First-principles data

compound & space group & system & functional & result & observed \\
\hline
tetragonal MnCuZn$_6$ & No. 123 & +3% (001) biaxial strain, out-of-plane dimension fixed & PBEsol+SOC & density of states within about 0.2 eV of the Fermi level 0.332 states/eV per atom; largest spin moment on one atom 3.140 μB; largest orbital moment on one atom, in size 0.013 μB & - \\
O'3-NaNiO$_2$ & - & biaxial ε$_∥$ = +0.75%, (001) plane & LDA+U & largest spin moment on one atom 1.064 μB & unstrained NaNiO2 (monoclinic Jahn-Teller distorted layered structure, C2/m): ordered moment = 1 μB (powder, for Ni, neutron diffraction) \\
cubic K3ScF6 & Fm-3m & - & HSE06 & onset of strong absorption (10 per μm) 9.797 eV; reflectance at 589 nm 2.476 %; refractive index at 589 nm 1.373; extinction coefficient at 589 nm 0.000; refractive index at 193 nm 1.445; extinction coefficient at 193 nm 0.000 & - \\
Sr2SiS4 & P21/m & - & PBEsol & formation energy -1.62 eV per atom & - \\
CsRbIrCl4Br2 & I-4m2 & +3.6% biaxial strain in the (001) plane, other dimensions held & r²SCAN & mean distance to the nearest neighbour 2.674 Å; shortest distance from Br to its first shell of neighbours 2.469 Å; longest distance from Br to its first shell of neighbours 2.469 Å & - \\
trigonal AgAuCu$_3$In & No. 164 & P$\bar{3}$m1-ordered, unlike-pair fraction 0% & rev-vdW-DF2 & calculated band gap 0.00 eV & - \\
Co4Ga3Ge & R-3m & on the lattice of Co4Ga3Sn & MACE-MPA-0 (machine-learned potential) & shear modulus (Hill average) 41.54 GPa; Young's modulus (Hill average) 110.5 GPa; elastic constant C11 180.9 GPa; elastic constant C12 84.93 GPa; elastic constant C13 70.78 GPa; elastic constant C33 163.2 GPa & - \\
tetragonal WNbO$_4$ & No. 109 & keeping the WVO$_4$ lattice & AM05+U & calculated band gap 0.00 eV & - \\